Calculated properties

## Cu4KAs2 (No. 166)
r²SCAN results
bulk modulus K: 61 GPa

## SnI4O12 (No. 2)
HSE results
calculated E_gap: 4.21 eV
expt.: band gap 3.96 eV

## Zn2InNbN4 (I-42m), (112) surface
r²SCAN+rVV10 results
remark: may be polar
surface energy per unit area: 2.02 J m-2

## Tc2Nb2Sc (No. 139)
r²SCAN results
shear modulus of elasticity: 88 GPa
modulus of elasticity in tension: 225 GPa

## K3Sr5Ge4Ta4O24 (P-6m2)
r²SCAN results
remark: the magnetic order is undecided
magnetic moment per atom: 0.03 μ_B/atom

## Al4Sc6N3 (No. 123)
r²SCAN results
cell volume per atom: 15.4 Å3/atom

## Nb2KrF12 (No. 2)
r²SCAN+rVV10 results
density: 3.63 g/cm3
E_hull (compound itself excluded from the hull): 17 meV atom⁻¹
E_coh: 4.31 eV atom⁻¹

## La2Te2O7 (No. 227)
G0W0 from r²SCAN results
calculated electronic energy gap Eg in the G0W0 approximation: 2.65 eV

## AlPd4Ni (No. 65), (131) surface
r²SCAN results
workfunction: 4.75 eV

## ZnCd2Se3 (No. 44)
r²SCAN+rVV10 results
density: 5.56 g/cm3
E_hull (compound itself excluded from the hull): 8 meV atom⁻¹
E_coh: 2.83 eV atom⁻¹

## Nb2N3 (P-4m2)
GGA-PBEsol results
density: 7.49 g/cm3
E_hull (compound itself excluded from the hull): 32 meV atom⁻¹
DOS at EF: 0.23 per eV per atom

## RuRh7As4 (P-43m)
r²SCAN results
cell volume per atom: 15.4 Å3/atom